First-principles data

We ran DFT-r2SCAN on NiAs-type titanium monoselenide (space group P63/mmc, #194) and found that its volume per atom is 18.1 Å³/atom. Experiment gives TiSe (P63/mmc) a volume of 17.06 Å³/atom (diffraction).

We ran r²SCAN+U+rVV10 on sarcopside-type nickel phosphate and found that its volume per atom is 10.5 Å³/atom. Experiment gives Ni3(PO4)2 (P21/c) a volume of 10.65 Å³/atom (diffraction).

We ran DFT-r2SCAN on langasite-type La3Ga5ZrO14 and found that its volume per atom is 13.4 Å³/atom.

When BiIn3Te2 (space group I4/mmm) is calculated with vdW-DF-cx, the volume per atom is 29.7 Å³/atom.

When Sb2OSe2 (space group C2/m) is calculated with r²SCAN+rVV10, the volume per atom is 24.0 Å³/atom.

When orthorhombic Y3Ni3Ga8 (space group Immm, #71) is calculated with DFT-r2SCAN, the volume per atom is 16.9 Å³/atom.

When orthorhombic ZrTi3N4 (space group Cmmm, #65) is calculated with DFT-r2SCAN, the volume per atom is 10.2 Å³/atom.

When 2H-gallium phosphide is calculated with r²SCAN+rVV10, the volume per atom is 20.1 Å³/atom. Experimentally, GaP (F-43m) has a volume of 20.24 Å³/atom (diffraction).

We ran DFT-r2SCAN on Sr2H2ICl (space group P4mm) and found that its volume per atom is 23.3 Å³/atom.

When monoclinic Ba2Bi2O2Te3 (space group C2/m, #12) is calculated with r²SCAN+rVV10, the volume per atom is 30.0 Å³/atom.

We ran r²SCAN+U on Cu3MgFe2O8 (space group R-3m) and found that its volume per atom is 10.2 Å³/atom.

We ran DFT-r2SCAN on hexagonal DyAgSn (space group P63mc, #186) and found that its volume per atom is 23.6 Å³/atom.

We ran DFT-r2SCAN on Gd2Be2GeO7 (space group P-421m) and found that its volume per atom is 11.2 Å³/atom. In the lab, it shows a volume of 11.29 Å³/atom (diffraction).

When BaAs2 (space group Pc) is calculated with DFT-r2SCAN, the volume per atom is 30.2 Å³/atom. As measured, it has a volume of 28.99 Å³/atom (diffraction).

When Sr2ZnTeO6 (space group I4/m) is calculated with DFT-r2SCAN, the volume per atom is 12.6 Å³/atom.

When CuMg2IrO6 (space group P21/c) is calculated with r²SCAN+U, the volume per atom is 10.4 Å³/atom.